First-principles data

Crystal, Space group, observed, Method, Remark, Volume per atom [A^3/atom]
rocksalt hafnium carbide, -, -, optB86b-vdW, -, 12.4
rhombohedral Al2GaInO6, R3, -, SevenNet-0 (machine-learned potential), -, 10.0
cubic Cd3P4Sb2, P-43m, -, SevenNet-0 (machine-learned potential), -, 27.0
monoclinic FeGe2Mo, P2_1, -, PBE, -, 14.5
rutile tin dioxide, -, volume 11.92 Å³/atom (diffraction), PBE, -, 12.6
monoclinic InGaO3, C2/m, InGaO3 (P63/mmc): volume 11.42 Å³/atom (diffraction), MACE-MPA-0+D3(BJ) (machine-learned potential), -, 12.6
monoclinic S5SeSn4Te2, Cm, -, PBE, -, 27.6
W3MoSi8, Immm, -, PBE, -, 13.7
B1 tantalum carbide, -, volume 11.04 Å³/atom (diffraction), PBE, -, 11.2
cubic AgCu3I4, P-43m, -, PBE, -, 30.4
Cr3Fe2, C2/m, -, PET-OMat-S (machine-learned potential), -, 11.4
Rh2Sn, Pnma, volume 15.94 Å³/atom (diffraction), PBEsol, -, 15.6
tetragonal Ag2GaInSe4, I-4, -, PET-OMat-S+D3(BJ) (machine-learned potential), -, 26.2
rhombohedral MoSeTe, R3m, -, PBE+D3(BJ), -, 21.8
monoclinic C6Hf5Zr, C2/m, -, PBEsol, -, 12.4
trigonal AlBN2, P3m1, -, PBEsol, -, 8.2
rhombohedral Al7Mg, R-3m, -, PBEsol, -, 16.9
orthorhombic silicon carbide, Ama2, SiC (R3m): volume 10.33 Å³/atom (diffraction), PBE, -, 11.3
Si2CGe, P3m1, -, MACE-MPA-0 (machine-learned potential), doubtful: it relaxed to a cell whose proportions differ from the given one's by over 8%, 14.7
tetragonal CaO6ScSrV, I-4, -, PBE, -, 12.1
rocksalt calcium selenide, Fm-3m, -, PBEsol, -, 25.2
monoclinic Nb2W5, C2/m, -, PBEsol, -, 16.1
monoclinic antimony phosphate, P2_1/m, -, r²SCAN+D3(BJ), -, 13.4
tetragonal MgNa2Se2, P-4m2, -, PBEsol, -, 27.8